{"compound": "Ga₅PAs₃Sb", "space_group": "Imm2, no. 44", "method": "SCAN+rVV10", "mean atomic volume [Å^3/atom]": 23.1}
{"compound": "Sc2AlN3", "space_group": "P-3m1", "method": "DFT-PBEsol", "elastic stiffness coefficient c33 [GPa]": 482.7, "elastic stiffness coefficient c44 [GPa]": 146.5, "Poisson's ratio (Hill)": 0.217, "isotropic aggregate V_P [km/s]": 10.05, "transverse elastic wave velocity in the polycrystal [km/s]": 6.042, "Debye temperature derived from elastic moduli [K]": 916.4}
{"compound": "PbHgCs₂Se₄", "space_group": "I-4, no. 82", "method": "DFT-PBEsol", "calculated electronic band gap [eV]": 0.40}
{"compound": "PtCaN", "space_group": "P4₂/mmc, no. 131", "system": "+4.5% biaxial strain parallel to (110), zero out-of-plane strain", "method": "DFT-r2SCAN", "calculated electronic band gap [eV]": 0.00}
{"compound": "beta-strontium cyanamide", "space_group": "R-3m, no. 166", "method": "AM05", "mean atomic volume [Å^3/atom]": 17.3, "experimental value": "volume 17.12 Å³/atom (293 K, diffraction)"}
{"compound": "Al₂In₂PAs₃", "space_group": "Cm, no. 8", "method": "PET-OMat-S+D3(BJ) (machine-learned potential)", "lowest optical-branch frequency at the BZ center (negative for an imaginary mode) [cm⁻¹]": 42.22}
{"compound": "ordered Hf₂.₅Ti₀.₅In", "space_group": "C222, no. 21", "method": "DFT-PBEsol", "transverse elastic wave velocity in the polycrystal [km/s]": 2.289, "Debye temperature derived from elastic moduli [K]": 276.8}
{"compound": "ordered GaAs₀.₂Sb₀.₈", "space_group": "Cm, no. 8", "method": "DFT-HSE06", "remark": "doubtful: it includes the strain energy of another functional's geometry", "formation energy from the elements [eV per atom]": -0.28}
{"compound": "GdIr2Si2", "space_group": "I4/mmm", "system": "+2% biaxial strain in the (001) plane", "method": "rev-vdW-DF2+U+SOC", "magnetization M [Bohr magnetons per atom]": 0.00}
{"compound": "RhAgCdH₆", "space_group": "F-43m, no. 216", "method": "PET-OMAD-S (machine-learned potential)", "remark": "without LO-TO splitting", "top zone-centre optical mode [cm⁻¹]": 1941}
{"compound": "chalcopyrite-type zinc tin antimonide", "system": "(110)-plane biaxial strain: +0.75%", "method": "HISS", "calculated direct band gap [eV]": 0.778, "strain energy [meV/atom]": 1.197, "direction-averaged in-plane stress σ_ip (positive for tension) [GPa]": 0.821, "experimental value": "unstrained ZnSnSb2 (I-42d): band gap 0.4 eV"}
{"compound": "CdMgCa₂O₄", "space_group": "Cmmm, no. 65", "method": "DFT-PBEsol", "average high-frequency dielectric constant": 4.428, "static refractive index n(0) averaged over directions": 2.104}
{"compound": "HgAsP", "space_group": "P3m1", "method": "PET-OMAD-S (machine-learned potential)", "mean atomic volume [Å^3/atom]": 22.7}
{"compound": "ordered Sn₀.₅Si₀.₁₂₅Ge₀.₃₇₅", "space_group": "P3m1, no. 156", "method": "optB88-vdW", "D(E) averaged from about 0.2 eV below to about 0.2 eV above E_F [states/eV per atom]": 0.036}
{"compound": "ScY2AlN4", "space_group": "R-3m", "method": "PET-MAD-S 1.6 (machine-learned potential)", "bulk modulus [GPa]": 175}
{"compound": "Zn₄MgSSe₄", "space_group": "R3m, no. 160", "method": "DFT-r2SCAN", "calculated direct band gap [eV]": 2.027}